Q: What does PET-MAD-S 1.6 (machine-learned potential) give for an antimony dopant on a platinum site (Sb_Pt) in TiPtSe₄ (space group P-3m1) (1/6 substitution) (remark: doubtful: it includes the strain energy of another functional's geometry)?
A: The energy of substitution is 0.8 eV.

Q: What does RPBE give for a phosphorus dopant on a sulfur site (P_S) (next to 1 Cu and 3 Zn) in CuZnS₂ (space group P3m1) (biaxial ε∥ = +2% on (0001), 12.5% P)?
A: The electronic density of states near the Fermi level (within about 0.4 eV) is 0.614 states/eV per atom.

Task: estimate the LDA result for an isolated sheet of indium monotelluride.
Answer: calculated VBM–CBM gap 1.2 eV

Task: estimate the LDA result for a neutral titanium-on-niobium antisite defect (Ti_Nb) in TiNbCo₄ (space group F-43m) (24-atom host supercell).
Answer: average outward movement of the atoms coordinating the defect site -0.011 Å and largest displacement magnitude among host-lattice atoms 0.031 Å

In the lab, NaAlSi2O6 (C2/c) shows a = 9.428, b = 8.565, c = 5.226 Å (single crystal, single-crystal X-ray diffraction, on the paper's own axes).
Q: What does PBEsol give for jadeite (NaAlSi2O6) (space group C2/c)?
A: The a is 9.500 Å, the cell parameter along the b axis is 8.613 Å and the length of lattice vector c is 5.260 Å.

Q: What does r2SCAN give for a bromine dopant on an oxygen site (Br_O) in titanium dioxide (space group P6₂22) (5.56% Br substitution)?
A: The total spin magnetic moment of the cell is 1 μ_B and the largest on-site spin moment is 0.331 μ_B.

Task: estimate the r2SCAN result for a neutral phosphorus-on-antimony antisite defect (P_Sb) in Al₃PSb₂ (space group Cm) (30-atom host supercell).
Answer: average outward movement of the atoms coordinating the defect site -0.208 Å and largest displacement magnitude among host-lattice atoms 0.221 Å

Q: What does r2SCAN give for a neutral tantalum monovacancy (V_Ta) in AlB2-type tantalum diboride (space group P6/mmm) (24-atom host supercell)?
A: The average outward movement of the atoms coordinating the defect site is -0.046 Å and the largest displacement magnitude among host-lattice atoms is 0.047 Å.

In experiments on ScAuGe (P63mc), the volume is 18.34 Å³/atom (diffraction).
Task: estimate the PBE result for ScAuGe (space group P4/nmm).
Answer: V/N 22 Å³ per atom

Task: estimate the r2SCAN result for a sulfur dopant on a nitrogen site (S_N) (next to 1 Ge and 2 Sn) in ordered Sn₁.₅Ge₁.₅N₄ (space group P-6) (1/16 substitution).
Answer: a 8.431 Å, length of lattice vector c 3.302 Å, average distance from the impurity site to the 3 nearest atoms 2.446 Å and relative change in mean atomic volume 3.227 %

Q: What does r2SCAN give for the (001) surface of InTaS₂Se₂ (space group P2₁/c) (film thickness 6.3 Å)?
A: The electron affinity is 5.0 eV.

Task: estimate the PBE result for neutral lithium in an interstitial position (Liᵢ) in ordered Hf₀.₇₅Zr₀.₂₅O₂ (space group I-42m) (24-atom host supercell) (remark: doubtful).
Answer: largest on-site spin moment 0.612 μ_B

Q: What does r2SCAN give for the (001) surface of rutile SnO2 (space group P42/mnm) (8.0 Å film) (remark: doubtful: it includes the strain energy of another functional's geometry)?
A: The surface energy per unit area is 2.3 J m⁻².

Q: What does r2SCAN give for ordered In₀.₅Al₁.₅O₃ (space group R3)?
A: The V/N is 9 Å³ per atom.

Task: estimate the PBEsol result for IrSi2 (space group Fm-3m).
Answer: E_form -0.6 eV per atom

Q: What does PBEsol give for the (010) surface of TiMo₃CN (space group Imm2) (film thickness 4.2 Å)?
A: The mean distance to the closest neighbouring atom is 2.083 Å, the slab thickness between the outermost nuclei is 2.836 Å and the smallest interatomic separation is 2.053 Å.

Task: estimate the PBE result for the (110) surface of chalcopyrite zinc silicon arsenide (film thickness 4.0 Å).
Answer: E_vac − E_VBM 5.4 eV

Task: estimate the r2SCAN result for the (11-20) surface of ordered AlP₀.₂As₀.₆Sb₀.₂ (space group R3m) (film thickness 8.1 Å).
Answer: electron affinity 4.1 eV

Q: What does PBE give for LiNiO₆I (space group P312) (remark: doubtful)?
A: The hole effective mass mh* harmonically averaged over directions is 3.120 m_0.

Task: estimate the PBE result for alpha-KH₂N.
Answer: effective mass of electrons 0.45 m_0

Q: What does r2SCAN give for Hf substituting for Ti (15-fold site) in Ti3Co2NiSi3 (space group Amm2) (1 in 12)?
A: The electronic density of states near the Fermi level (within about 0.4 eV) is 0.649 states/eV per atom.

Q: What does LAK give for Mg4CdSe5 (space group R3m) (remark: doubtful: it includes the strain energy of another functional's geometry)?
A: The E_form is -1.3 eV per atom.

Q: What does optB88-vdW give for ordered InAs₀.₅Sb₀.₅ (space group P3m1)?
A: The V/N is 33 Å³ per atom.

Task: estimate the PBE result for the (100) surface of InAgTe2 (space group P-421m) (14.7 Å film).
Answer: electron affinity 4.3 eV

Q: What does PBE give for a neutral indium monovacancy (V_In) in ordered Sc₀.₅In₀.₅N (space group R-3m) (32-atom host supercell) (remark: doubtful)?
A: The total spin magnetic moment of the cell is 0.461 μ_B and the largest on-site spin moment is 0.187 μ_B.

Q: What does HSEsol give for a neutral gallium monovacancy (V_Ga) in ordered Sc₀.₅Ga₀.₅N (space group R-3m) (+1% biaxial strain in the (0001) plane (cubic {111}), 28-atom supercell)?
A: The calculated width of the largest electronic gap close to EF is 2.176 eV, the calculated energy gap between occupied and unoccupied states is 0.000 eV and the largest on-site spin moment is 0.297 μ_B.

Task: estimate the PBE result for Sb substituting for Si (site 3 of 5) in Si5C2Ge3 (space group Cm) (1 in 15).
Answer: electronic density of states near the Fermi level (within about 0.4 eV) 0.183 states/eV per atom

In experiments on bulk AlSb (zincblende, F-43m), the band gap is 1.62 eV.
Q: What does PBE give for the (11-20) surface of wurtzite aluminum antimonide (space group P6₃mc) (film thickness 8.8 Å)?
A: The calculated VBM–CBM gap is 1.3 eV.

Q: What does PBEsol give for a neutral Si vacancy in ThFe2CSi (space group Cmcm) (30-atom cell) (remark: doubtful)?
A: The average outward movement of the atoms coordinating the defect site is -0.030 Å and the largest displacement magnitude among host-lattice atoms is 0.133 Å.

Q: What does rev-vdW-DF2 give for a neutral tantalum monovacancy (V_Ta) in ordered Ta₀.₅Nb₀.₅N (space group P-6m2) (36-atom host supercell)?
A: The electronic density of states near the Fermi level (within about 0.4 eV) is 0.191 states/eV per atom.

Q: What does PBE give for KAgAlF₅ (space group Pmmm)?
A: The effective mass of electrons is 0.66 m_0.

Q: What does PBEsol give for the (100) surface of KAuS (space group Cmcm) (film thickness 6.3 Å)?
A: The surface energy per unit area is 0.2 J m⁻².